Simulation summary

When unstrained GeO2 (rutile, P42/mnm) is measured, the band gap is 4.68 eV (10 K, optical absorption). At the LDA level, rutile GeO2 [#136] ([110]–[001] shear strain: +3%) shows a calculated Eg of 1.97 eV. As measured, unstrained GaSe (P63/mmc) has a band gap of 1.94 eV (photoconductivity onset). According to HSE06@PBE, 2H β-GaSe ((0001) plane strained biaxially by +2%) has a calculated Eg of 1.09 eV. According to HSE06@PBE, CdZn2S3 [P3m1] has a calculated Eg of 2.37 eV. According to GW (G0W0 from LDA), HfSSe [#156] has a calculated Eg of 1.12 eV. At the LDA level, Mg3ZnO4 [I4/mmm] shows a calculated Eg of 0.96 eV. As measured, unstrained RbCl (NaCl type, Fm-3m) has a band gap of 8.2 eV. At the GW (G0W0 from PBE) level, B1 RbCl ((001) plane strained biaxially by +3%) shows a calculated Eg of 7.59 eV. At the WC level, Li2Ca4ZnCd intermetallic [#166] shows a calculated Eg of 0.00 eV. According to PBE, Heusler ScPd2In [Fm-3m] has a calculated Eg of 0.00 eV. According to LDA, ZrRuN2 (zirconium ruthenium nitride) [#166] has a calculated Eg of 0.39 eV. At the LDA level, Zr3TiSi4 [Pm] shows a calculated Eg of 0.00 eV. At the rSCAN level, HfSnO4 (hafnium tin oxide) [#13] shows a calculated Eg of 3.80 eV. At the PBE0@PBE level, Ru4Ge3Si [R3] (-1.5% biaxial strain in the (0001) plane) (remark: doubtful: the step to a band edge, which was taken from another method's bands, may not hold here) shows a calculated Eg of 0.74 eV. According to SCAN, YSc2N3 (yttrium scandium nitride) [#123] ((100) plane strained biaxially by -0.75%) has a calculated Eg of 0.26 eV. At the LDA level, YSc4In2N7 (yttrium scandium indium nitride) [#8] (+3.6% [010] uniaxial strain, lateral dimensions fixed) shows a calculated Eg of 0.76 eV. At the GFN1-xTB (tight binding) level, W4SSe7 [#6] ([010]–[001] shear strain: +3.6%) shows a calculated Eg of 1.33 eV. At the r²SCAN level, Zn2SSe [#115] ((001) plane strained biaxially by +2.25%) shows a calculated Eg of 2.06 eV. At the HSEsol level, an isolated sheet of GaSb3SeTe5 shows a calculated Eg of 0.57 eV. At the rVV10 level, Hf4GaN3 (hafnium gallium nitride) [#194] shows a calculated Eg of 0.00 eV. At the WC level, NbWAl6 [P4/mmm] (at 4 GPa) shows a calculated Eg of 0.00 eV. At the GFN1-xTB (tight binding) level, GeTi3O8 [P312] (-4.5% uniaxial strain along [0001]) shows a calculated Eg of 3.26 eV. At the PBEsol level, La2TiCoS6 (lanthanum titanium cobalt sulfide) [#225] shows a calculated Eg of 0.00 eV. According to LDA, TlGaSeTe [#6] has a calculated Eg of 0.22 eV. According to HSE06@PBE, Tl2CdSnTe4 [I-42m] has a calculated Eg of 0.92 eV. As measured, AgGa0.5In0.5Te2 (alloy, I-42d) has a band gap of 1.14 eV (film, optical absorption). According to PBE+D3(BJ), Ag2InGaTe4 (silver indium gallium telluride) [#40] has a calculated Eg of 0.00 eV. At the WC level, HfZr2TiO8 (hafnium zirconium titanium oxide) [#121] shows a calculated Eg of 3.41 eV. At the PBE level, MgAl2O4 [Imma] (+1.2% biaxial strain in the (010) plane) shows a calculated Eg of 4.41 eV. Experimentally, unstrained Nb0.1Ti0.9 (alloy) has a band gap of 0 eV (a metal, no gap). At the SCAN level, Ti9Nb intermetallic [#187] (uniaxial strain ε = +3% along [0001]) shows a calculated Eg of 0.00 eV. At the HSE06 level, an isolated sheet of Ti2W2MoS10 (titanium tungsten molybdenum sulfide) shows a calculated Eg of 0.46 eV. According to TPSS, an isolated sheet of AsSbSeTe2 has a calculated Eg of 0.46 eV. According to HSE06@PBE, KBiHf2O6 (potassium bismuth hafnium oxide) [#25] (under an applied pressure of 7.5 GPa) has a calculated Eg of 5.11 eV. At the HSE06 level, Zr2SnHfO8 (zirconium tin hafnium oxide) [#121] (at the lattice parameters of Zr2SnGeO8) shows a calculated Eg of 5.38 eV. Experimentally, LaNbO4 (C2/c) has a band gap of 4.35 eV (monoclinic fergusonite, powder, UV-vis diffuse reflectance). According to HSE06@PBE, monoclinic LaNbO4 has a calculated Eg of 5.58 eV.